PBEsol+DMFT gives Ni₅Ge in Cmmm, No. 65 (using the Ni₅Si cell parameters) a maximum long-time d-shell magnetic moment in the paramagnetic phase of 0.157 μ_B, an instantaneous d-shell moment (maximum over sites) of 1.014 μ_B and a quasiparticle mass enhancement of 1.673.
SevenNet-l3i5 (machine-learned potential) gives HfMo₂C₃ in P3̄m1, No. 164 a VRH shear modulus G of 126.1 GPa, a Young's modulus (Voigt–Reuss–Hill average) of 334.0 GPa, an elastic modulus C11 of 495.2 GPa, an elastic modulus C12 of 224.8 GPa, an elastic modulus C13 of 254.7 GPa and an elastic modulus C33 of 402.4 GPa.
DFT (PBEsol) predicts that MgAgGaTe₃ in Cm, No. 8 has a lowest zone-center optical phonon frequency (negative if imaginary) of 28.82 1/cm.
optB86b-vdW gives Ag3AuSe2 in R32 (remark: doubtful: it includes the strain energy of another functional's geometry) an enthalpy of formation of 0.00 eV per atom. In experiments on Ag3AuSe2 (I4132), the formation enthalpy is -77.17 kJ/mol (powder, 298.15 K, EMF of solid-state galvanic cells).
r2SCAN-L predicts that HfPdCuSi₂ in I4̄m2, No. 119 has an enthalpy of formation of -0.49 eV per atom.
hybrid DFT (HSE06) gives Mg₂TaN₃ in Cmc2₁, No. 36 (remark: doubtful: it includes the strain energy of another functional's geometry) an enthalpy of formation of -1.12 eV per atom.
r2SCAN+D3(BJ) gives SrV₂O₆ in C2/m, No. 12 (+2.4% equibiaxial strain in (010), other strain components zero) (remark: without LO-TO splitting) a highest optical phonon frequency at Γ of 940 1/cm.
WC predicts that rhombohedral CsGeI₃ has a computed E_g^dir of 0.369 eV. Experimentally, CsGeI3 (R3m) has a band gap of 1.53 eV.